DFT results

According to SevenNet-l3i5 (machine-learned potential), L12 TiPd3 [Pm-3m] (-0.75% biaxial strain in the (111) plane) has an energy relative to the unstrained structure of 1.484 meV atom⁻¹ and a mean in-plane stress σ∥ (positive = tensile) of -2.133 GPa.
At the r²SCAN level, tetragonal B2NP [P-4m2] ((110) in-plane biaxial strain of +2.4%) shows a mean atomic volume of 8.9 Å³ per atom.
According to r²SCAN, orthorhombic Sn2LaKO6 [Imm2] has a CBM effective mass of 0.38 m_e.
According to PBEsol, stannite copper cadmium germanium selenide [I-42m] ((001) in-plane biaxial strain of -3.6%) (remark: without LO-TO splitting) has a highest Γ-point phonon frequency of 270 1/cm. Experimentally, unstrained Cu2CdGeSe4 (Pmn21) has a highest zone-centre phonon of 277 cm⁻¹ (powder, 295 K, micro-Raman).
According to PBEsol, monoclinic Mg2SiGeN4 [Pc] has a CBM effective mass of 0.30 m_e.
At the r2SCAN+D3(BJ) level, trigonal Be2Na2SbAs [P-3m1] (superlattice with 2/2 periodicity) shows a static dielectric constant ε0 of 11.8.
At the PBEsol level, orthorhombic Co2WTa3 [Fmm2] shows a compression modulus of 260 GPa.
According to r2SCAN+SOC, HfMoSn2S8 [C2/m] (at 1 GPa) has a mean atomic volume of 22.6 Å³ per atom.